{"formula": "Ba2LaNbO6", "sg": "C2/m", "case": "+0.75% (010) biaxial strain", "xc": "GGA-PBEsol", "V/N [Å³/atom]": 16, "experimental value": "unstrained Ba2LaNbO6 (C2/m): volume = 16.10 Å³/atom (diffraction)"}
{"formula": "Sr2CrReO6", "sg": "Fm-3m", "case": "-1.5% (111) biaxial strain", "xc": "GGA-PBE", "remark": "doubtful", "DOS near EF (about ±0.2 eV) [states/eV per atom]": 0.247, "spin polarization around the Fermi energy [%]": -99.87, "maximum atom-resolved spin moment [Bohr magnetons]": 2.299, "E_strain [meV atom⁻¹]": 5.565, "half-trace of the in-plane stress tensor (compression negative) [GPa]": -4.708}
{"formula": "B1 ZnO", "case": "-1.6% (001) biaxial strain", "xc": "GGA-PBEsol", "electron effective mass m* [m0]": 0.19, "experimental value": "unstrained ZnO (wurtzite, P63mc): electron mass = 0.24 m_e"}
{"formula": "InBNP", "sg": "P3m1", "xc": "r²SCAN", "formation energy from the elements [eV atom⁻¹]": -0.3}
{"formula": "Be2ZnBr6", "sg": "C222", "xc": "r²SCAN", "remark": "doubtful", "reciprocal of the direction-averaged inverse hole effective mass [m0]": 2.112}
{"formula": "GaAl2As3", "sg": "Cm", "case": "ordering with Cm symmetry, 39% of pairs unlike", "xc": "MACE-MPA-0 (machine-learned potential)", "ΘD (elastic) [K]": 337.4}
{"formula": "Hf2ZrTiO8", "sg": "I-42m", "case": "uniaxially strained by +1.6% along [100]", "xc": "GGA-PBE", "c-axis length [Å]": 10.53, "mass density [g/cm^3]": 7.681, "⟨dNN⟩ [Å]": 1.983, "minimum distance from Hf to its nearest neighbors [Å]": 2.047, "longest Hf bond length in the first coordination shell [Å]": 2.061, "avg. transverse strain εT [%]": -0.369}
{"formula": "HfZr3O8", "sg": "I-42m", "case": "+1% uniaxial strain along [001]", "xc": "GGA-PBE", "computed minimum direct band gap [eV]": 4.241}
{"formula": "TaNbC2", "sg": "P-6m2", "case": "on the lattice of TaNbN2", "xc": "GGA-PBEsol", "DOS near EF (about ±0.2 eV) [states/eV per atom]": 0.717, "avg. Fermi velocity vF [10⁵ m/s]": 3.993}
{"formula": "GaSe", "case": "two-dimensional structure", "xc": "PBE+D3(BJ)", "electron affinity (EA) [eV]": 3.8}
{"formula": "La7Co3", "sg": "P6_3mc", "xc": "GGA-PBE", "mass density [g/cm^3]": 6.903, "⟨dNN⟩ [Å]": 2.806, "cell parameter a [Å]": 9.871, "c-axis length [Å]": 6.552, "average distance from the Co site to its 6 nearest neighbors [Å]": 2.894}
{"formula": "SrAl2Ge2", "sg": "P-3m1", "case": "on the lattice of CaAl2Ge2", "xc": "GGA-PBE", "DOS near EF (about ±0.2 eV) [states/eV per atom]": 0.127}
{"formula": "karrooite (MgTi2O5)", "case": "+1% (100) biaxial strain", "xc": "PET-OMAD-S (machine-learned potential)", "E_strain [meV atom⁻¹]": 1.793, "half-trace of the in-plane stress tensor (compression negative) [GPa]": 2.470}
{"formula": "B1 LaAs", "case": "uniaxially strained by -0.5% along [111]", "xc": "rSCAN", "E_strain [meV atom⁻¹]": 0.210, "tension-positive uniaxial stress [GPa]": -0.422}
{"formula": "Sc4O3S3", "sg": "P2/m", "case": "at 16 GPa", "xc": "r²SCAN", "remark": "doubtful: the cell's symmetry or starting geometry may have kept it from a lower structure", "V/N [Å³/atom]": 14}
{"formula": "BBr3", "sg": "P6_3/m", "xc": "LDA", "remark": "doubtful: the gap is so narrow that the bands may be crossed or inverted", "computed band gap Eg [eV]": 0.1}